{"compound": "rhombohedral In₃Al₂N₅", "space_group": "R3m", "method": "r²SCAN", "average volume per atom [Å³ per atom]": 13}
{"compound": "rhombohedral K₂PbSe₂O₈", "space_group": "R3̄m", "method": "r²SCAN", "average volume per atom [Å³ per atom]": 15}
{"compound": "orthorhombic BeCdSeTe", "space_group": "Pmm2", "method": "HISS", "average volume per atom [Å³ per atom]": 25}
{"compound": "rhombohedral CsRhS₂", "space_group": "R3̄m", "method": "PET-MAD-S 1.6 (machine-learned potential)", "average volume per atom [Å³ per atom]": 22}
{"compound": "trigonal TiSi₃C₄", "space_group": "P3m1", "system": "at 5 GPa", "method": "GGA-PBEsol", "average volume per atom [Å³ per atom]": 11}
{"compound": "rhombohedral CaNiF₆", "space_group": "R3̄", "system": "under uniaxial strain of +1.5% in the [11̄00] direction", "method": "r2SCAN+rVV10", "average volume per atom [Å³ per atom]": 12}
{"compound": "tetragonal Hf₃Se₂", "space_group": "I4/mmm", "system": "under uniaxial strain of +0.5% in the [110] direction", "method": "rVV10", "average volume per atom [Å³ per atom]": 22}
{"compound": "tetragonal ZrW₂Mo₅", "space_group": "I4/mmm", "method": "r²SCAN", "average volume per atom [Å³ per atom]": 16}
{"compound": "tetragonal Fr₂PBr₅", "space_group": "I4mm", "method": "GGA-PBEsol", "average volume per atom [Å³ per atom]": 39}
{"compound": "cubic Cs₂ZnGeCl₆", "space_group": "Fm3̄m", "method": "DFT-LDA", "average volume per atom [Å³ per atom]": 25}
{"compound": "cubic IrCoCuAl", "space_group": "F4̄3m", "method": "GGA-PBEsol", "average volume per atom [Å³ per atom]": 12}
{"compound": "triclinic Ag₂AlGaS₃Te", "space_group": "P1", "method": "MACE-MPA-0 (machine-learned potential)", "average volume per atom [Å³ per atom]": 24}
{"compound": "Rb2CrBr4", "space_group": "I4/mmm", "method": "PET-OMat-S (machine-learned potential)", "average volume per atom [Å³ per atom]": 35}
{"compound": "trigonal BaAl₂Si₂O₈", "space_group": "P3̄", "method": "AM05", "average volume per atom [Å³ per atom]": 15, "lab value": "BaAl2Si2O8 (P21/c): volume 14.35 Å³/atom (diffraction)"}
{"compound": "hexagonal Zr₃NiAuCuAl₃", "space_group": "P6̄", "method": "PET-OMat-S (machine-learned potential)", "average volume per atom [Å³ per atom]": 17}
{"compound": "tetragonal Ba₂CaGaO", "space_group": "P4/mmm", "method": "HSE", "average volume per atom [Å³ per atom]": 29}